Computed values

SbSeCl (space group C2/m) by DFT (LDA) -> V/N 26 Å3/atom
Ni4YSi (space group Cmmm) by DFT (r2SCAN) -> V/N 13 Å3/atom
InK2RbCl4 (space group P2/m), +1.5% equibiaxial strain in (001) by DFT (LDA) -> V/N 30 Å3/atom
HfTi2Ir9 (space group P-3m1) by PET-OMAD-S (machine-learned potential) -> V/N 14 Å3/atom
Ga2PdCaSi (space group Imm2) by PET-OMat-S (machine-learned potential) -> V/N 19 Å3/atom
Cd2SnTe3 (space group Ama2) by HISS+SOC -> V/N 29 Å3/atom
ZnLiKS2 (space group I-4m2) by DFT (PBEsol) -> V/N 20 Å3/atom
AlGa3P2Bi2 (space group C2) by PET-MAD-S 1.6 (machine-learned potential) -> V/N 25 Å3/atom
CuTi (space group Pmma) by DFT (PBEsol) -> V/N 14 Å3/atom; vs measured: CuTi (P4/mmm): volume 14.08 Å³/atom (diffraction)
Cd3Mg2O5 (space group Imm2) by MACE-MPA-0 (machine-learned potential) -> V/N 15 Å3/atom
MgRaPH (space group P3m1) by DFT (PBEsol) -> V/N 22 Å3/atom
Au2PdIn (space group I4/mmm) by DFT (PBEsol) -> V/N 17 Å3/atom
GeTe2 (space group P-3m1) by DFT (LDA) -> V/N 27 Å3/atom
Ge2C3 (space group R3m) by DFT (LDA) -> V/N 10 Å3/atom
Y6AlGaSe4 (space group C2/m) by PET-MAD-S 1.6 (machine-learned potential) -> V/N 25 Å3/atom
Al4GaN2As3 (space group I-4m2) by AM05 -> V/N 17 Å3/atom
ZrSe5 (space group Cmcm) by r2SCAN+D3(BJ) -> V/N 26 Å3/atom
InSc2Al (space group Cmcm) by PET-OMAD-S (machine-learned potential) (remark: doubtful: it relaxed to a cell whose proportions differ from the given one's by over 8%) -> V/N 20 Å3/atom
CuZr2Mg (space group P4mm) by WC -> V/N 19 Å3/atom
α-quartz SiO2 (space group P3221), at 3 GPa by DFT (LDA) -> V/N 11 Å3/atom; vs measured: SiO2 (P3221) at ambient pressure: volume 12.54 Å³/atom (diffraction)
Ca3SnTe4 (space group Pm-3m) by SG4 -> V/N 31 Å3/atom
Zn2SnGeP4 (space group I-4) by DFT (PBEsol) -> V/N 21 Å3/atom
Al2GaLuSe6 (space group R3m) by DFT (LDA) -> V/N 23 Å3/atom
GaAl3C2O2 (space group Fmm2), uniaxially strained by +1.6% along [010] by hybrid DFT (HSE06) -> V/N 11 Å3/atom